Calculated properties

Hf4CN3 (space group No. 12) / GGA-PBEsol (remark: without LO-TO splitting) / maximum zone-center phonon frequency (no LO-TO splitting) 638 cm-1
PtNiCuAl3 (space group No. 160) / r²SCAN / density of states within about 0.4 eV of the Fermi energy 0.471 states/eV per atom
LaMnRuSi2 (space group No. 119) / PET-OMat-S (machine-learned potential) / lowest ω_opt(Γ) (< 0 if imaginary) 135.4 cm-1
α-Na2MgPb / SevenNet-l3i5+D3(BJ) (machine-learned potential) / formation energy from the elements -0.13 eV per atom
Ga2SeS (space group No. 164), sheet, 1-layer / GGA-PBE (remark: doubtful) / ionization potential (IP) 5.93 eV
Si4Sn3Ge (space group P-43m), neutral Si vacancy, 32-atom cell, from the pure elements / LDA (remark: doubtful: it includes the strain energy of another functional's geometry) / energy of formation 2.22 eV
HfSi3O8 (space group Immm) / r²SCAN / formation energy from the elements -2.92 eV per atom
Cr2TaNbSe8 (space group No. 6) / rev-vdW-DF2 / atomic volume 21.5 Å^3/atom
Hf3TiMo2N6 (space group P-62m) / PET-MAD-S 1.6 (machine-learned potential) / formation energy from the elements -1.40 eV per atom
Mn3Sn (space group P63/mmc) / GGA-PBEsol / unit-cell parameter a 5.367 angstrom / unit cell dimension c 4.248 angstrom / mass per unit volume 8.884 g/cc / average nearest-neighbor distance ⟨dNN⟩ 2.494 angstrom / minimum interatomic distance 2.430 angstrom
Ag2BrCl (space group No. 123) / GGA-PBE / mass per unit volume 5.847 g/cc / average nearest-neighbor distance ⟨dNN⟩ 2.850 angstrom / average distance d_avg from Br to the 6 nearest atoms 2.865 angstrom / average distance d_avg from Cl to the 6 nearest atoms 2.865 angstrom
TaVNb2S8, sheet / GGA-PBE / average nearest-neighbor distance ⟨dNN⟩ 2.439 angstrom / vertical distance between the top and bottom atoms 3.089 angstrom / unit-cell parameter a 6.735 angstrom / b lattice parameter 11.68 angstrom / average distance d_avg from Ta to the 6 nearest atoms 2.465 angstrom / average distance d_avg from V to the 6 nearest atoms 2.418 angstrom
CdSnS2 (space group R3m), sheet, 3 layers / PBE+D3 (remark: doubtful) / vacuum work function 4.33 eV
GaInAsSb(11-20) surface (space group No. 156), film 4.3 angstroms in thickness / PET-OMat-S (machine-learned potential) / surface formation energy 0.34 J m-2
Ag2CuSn (space group No. 25), As_Sn center (site 1 of 2), with 25% arsenic / GGA-PBE / unit-cell parameter a 4.657 angstrom / b lattice parameter 5.962 angstrom / unit cell dimension c 5.081 angstrom / average distance from the impurity site to the 12 nearest atoms 2.897 angstrom / lattice volume change on a per-atom basis -1.568 %
InGaSSe, V_Ga (q = 0) center in a sheet, pure-element reservoirs, 36-atom supercell / r²SCAN / energy of formation 2.72 eV
lutetium oxide, (0001) film, t ≈ 12 Å, outermost O atoms replaced with Se / WC / conduction band minimum below the vacuum level 4.99 eV
GaSc5N6 (space group No. 6), V_N (q = 0) center (site 5 of 6), 24-atom supercell / r²SCAN / mean outward NN displacement Δr around the defect 0.068 angstrom / greatest distance moved by any host atom 0.296 angstrom
AlBAs2(11-20) surface (space group No. 160), film 5.6 angstroms in thickness / GGA-PBE / average nearest-neighbor distance ⟨dNN⟩ 2.168 angstrom / vertical distance between the film's topmost and bottommost nuclei 4.517 angstrom / minimum interatomic distance 2.059 angstrom
SnSi2O6 (space group No. 15), V_Sn (q = 0) center, pure-element reservoirs, 36-atom supercell / SevenNet-l3i5+D3(BJ) (machine-learned potential) / energy of formation 11.47 eV
PbGe3Se4 (space group No. 139) / LDA / maximum zone-centre phonon frequency ω_max of the modelled cell 158.6 cm-1
Ni2HfTiO6 (space group No. 146) / r²SCAN / S-wave velocity of the polycrystalline material 3.438 km/s / ΘD (elastic) 521.2 K
α-germanium selenide, sheet, 1-layer / PBE0@PBE / ionization potential (IP) 5.07 eV; vs measured: GeSe (orthorhombic layered, Pnma): ionisation energy = 5.48 eV (XPS)
Mn2IrAu (space group P4/mmm) / GGA-PBE (remark: not the ground state) / density of states within about 0.2 eV of the Fermi energy 1.010 states/eV per atom / average Fermi velocity 2.874 10⁵ m/s / spin polarization near the Fermi level 16.38 % / maximum local spin moment 3.513 Bohr magnetons
WSSe (space group No. 164) / WC / CBM effective mass 0.49 m₀
PbSiC2(11-20) surface (space group No. 156), film 6.8 angstroms in thickness / GGA-PBE / average nearest-neighbor distance ⟨dNN⟩ 1.981 angstrom / vertical distance between the film's topmost and bottommost nuclei 6.195 angstrom / minimum interatomic distance 1.782 angstrom
Ti2PtPdSi2 (space group No. 31) / MACE-MPA-0 (machine-learned potential) / VRH shear modulus G 83.44 GPa / Young's modulus (Voigt–Reuss–Hill average) 216.5 GPa / VRH Poisson's ratio 0.297 / vL (polycrystal) 5.869 km/s / S-wave velocity of the polycrystalline material 3.152 km/s / ΘD (elastic) 425.4 K
Mn3Ti2NbP6 (space group No. 162) / BLYP (remark: doubtful: it includes the strain energy of another functional's geometry) / mixing energy relative to MnTiP2 and MnNbP2 in the P-3m1 structure 1.281 meV per atom
NbBi(110) surface (space group No. 109), film 5.5 angstroms in thickness / AM05 (remark: doubtful: it includes the strain energy of another functional's geometry) / surface formation energy 0.43 J m-2
ZrGa3(100) surface (space group No. 139), film 5.9 angstroms in thickness / PET-OMat-S (machine-learned potential) / surface formation energy 1.36 J m-2
AlNbO4 (space group Pbcn), (010) surface, 5.6 Å film / r2SCAN+D3(BJ) (remark: doubtful: it includes the strain energy of another functional's geometry) / surface formation energy 1.07 J m-2
boron thiophosphate (space group No. 23), V_P (q = 0) center, biaxially strained by +2.4% in the (001) plane, cell of 36 atoms / r2SCAN0 / computed E_gap (HOMO-LUMO) 1.626 eV / net spin magnetisation per cell 1 Bohr magnetons / maximum local spin moment 0.168 Bohr magnetons